With HSE06 with spin-orbit coupling where it matters, over all directions, we obtain for Ga4Al2O9 (P-3c1) an electron effective mass of 0.32 m_e. Calculations on Ca₂Ta₃N₆ (#193) with r2SCAN meta-GGA yield a mass density of 8.13 g/cm³, a ΔE vs. competing phases of 388 meV atom⁻¹, an energy of cohesion of 6.19 eV/atom and a D(EF) of 0.36 per eV per atom. Calculations on yttrium carbodiimide (#12) with r2SCAN meta-GGA yield a mean atomic volume of 12.8 Å3/atom. With r2SCAN meta-GGA, we obtain for thallium arsenic selenide (#160) an electronic dielectric permittivity εel (r2SCAN meta-GGA) of 10.55. Calculations on Ti₃Hg₂C₂ (#166) with r2SCAN meta-GGA yield a mass density of 9.37 g/cm³, a ΔE vs. competing phases of -22 meV atom⁻¹, an energy of cohesion of 5.02 eV/atom and a D(EF) of 0.29 per eV per atom. Calculations on BaCd4Al12Se9S12 (Cmm2) with r2SCAN meta-GGA yield an electronic dielectric permittivity εel (r2SCAN meta-GGA) of 5.46. With r2SCAN meta-GGA, we obtain for SmPd₂Pb (#194) a B0 of 103 GPa. With r2SCAN meta-GGA, we obtain for the (12-31) surface of Sr3Al3Ge2SbO14 (P321) (remark: may be polar) an E_surf of 1.38 J m⁻². Calculations on Be substituting for B (Be_B) in B₃S₄Br (#152) with the study of a defect (r²SCAN+rVV10, against HSE06's band edges) yield a formation energy of the dopant with the Fermi level at midgap of 1.57 eV. Calculations on the (013) VCoP surface (#62) with r2SCAN meta-GGA yield an E_surf of 2.43 J m⁻². Calculations on the (101̄0) zirconium triiodide surface (#193) (slab: large) with r2SCAN meta-GGA yield a DFT-r2SCAN adsorption energy of atomic hydrogen of 0.31 eV, an E_ads of CO (r2SCAN) of -0.06 eV and an E_ads(H) − E_ads(CO) (r²SCAN) of 0.36 eV. Measurements on MgTa2O6 (P42/mnm) find a volume of 11.38 Å³/atom (diffraction). With HSE06 hybrid DFT, we obtain for magnesium tantalate (#150) a mean atomic volume of 11.5 Å3/atom. With HSE06+D3, we obtain for CsMo₂O₄F₅ (#15) a magnetic moment per atom of 0.00 μB/atom. With the study of doping limits (r²SCAN, against HSE06's band edges), we obtain for BaSrGeSi₃ (#62) a lowest Fermi level attainable by p-type doping, referenced to the VBM of -0.28 eV and an n-type doping limit below the CBM of -0.52 eV. Calculations on thallium tantalum selenide (#217) with r2SCAN meta-GGA yield a magnetic moment per atom of 0.00 μB/atom. Calculations on BeSiN2 (Pmc21) with r²SCAN, without spin-orbit coupling, over all directions yield an electron effective mass of 0.47 m_e. Calculations on Bi2Mg5NiO9 (Aem2) with PBE0 yield a largest atom-resolved magnetic moment of 1.67 Bohr magnetons, a μ0M of 0.00 T and a min(E_non-FM) − EFM of -71 meV per magnetic atom. With optB86b-vdW, we obtain for bismuthyl nitrate (#14) a magnetic moment per atom of 0.00 μB/atom. With RPBE, we obtain for the (101̄4) HfTaC₂ surface (#166) a RPBE ΔE_ads(*H) of 0.18 eV. Calculations on the (100) cubic tetranickel nitride surface with r2SCAN meta-GGA (remark: on the Ni side of (100), next to Ni) yield a ΔE‡_diss(H₂O*, r²SCAN) of 0.50 eV, a r2SCAN energy of H₂O fragments coadsorbed on neighboring sites of -1.52 eV and a TS energy for H₂O bond scission calculated with the r2SCAN meta-GGA of -0.24 eV. Calculations on Y₃Sc₂Ge₃ (#193) with revTPSS yield a mass density of 5.29 g/cm³ and a D(EF) of 0.60 per eV per atom. Calculations on Li2BeSiSe4 (I-4) with HISS yield a calculated bandgap energy Eg from HISS of 3.91 eV and an offset of the lowest direct gap above the band gap calculated with HISS of 0.00 eV. With r²SCAN+rVV10, we obtain for a neutral Te vacancy defect (Vac_Te) in Sc₅Bi₄Te (#87) a vacancy-induced change in total magnetic moment of 0.00 Bohr magnetons. With HSE06 hybrid DFT, we obtain for Co₈(TeO₄)(SO₄)₇ (#35) a mean atomic volume of 11.6 Å3/atom. With HSE06 with spin-orbit coupling, we obtain for sodium bismuth sulfide (#15) an offset of the lowest direct bandgap above the fundamental bandgap (HSE06 hybrid functional with spin–orbit interaction) of 0.05 eV and a decrease in the HSE06 bandgap on including SOC of 0.70 eV. With r2SCAN meta-GGA, we obtain for Pt₃AsSe₅ (#157) a magnetic moment per atom of 0.00 μB/atom. Calculations on MgV₂O₅ (#63) with r²SCAN+U+rVV10 yield a B0 of 114 GPa. When Mo0.5W0.5Se2 (monolayer, P63/mmc) is measured, the optical gap is 1.57 eV (monolayer, 300 K, photoluminescence). When WMoSe4 (alloy, P63/mmc) is measured, the smallest direct gap is 1.56 eV (optical absorption at room temperature). With HSE06+D3, we obtain for WMoSe4 (Pmma) a calculated Eg (direct) of 1.82 eV, a calculated Eg^SOC of 1.25 eV, a mass density of 8.59 g/cm³ and a ΔE vs. competing phases of 13 meV atom⁻¹. Calculations on Ca₆MgCu₂₂ (#107) with r2SCAN meta-GGA yield a magnetic moment per atom of 0.00 μB/atom. Calculations on MgHfAs2 (Fd-3m) with r2SCAN meta-GGA yield a mean atomic volume of 20.4 Å3/atom. With r2SCAN meta-GGA, we obtain for Rb₂Y₃BO₄N₂ (#166) an electronic dielectric permittivity εel (r2SCAN meta-GGA) of 3.68. With r²SCAN+rVV10, we obtain for 2H-aluminum phosphide a ⟨γ⟩_Wulff of 1.16 J m⁻², a relative area of the most exposed facet family in the Wulff construction of 39 % and a flatness of the minimum-surface-energy crystal shape of 1.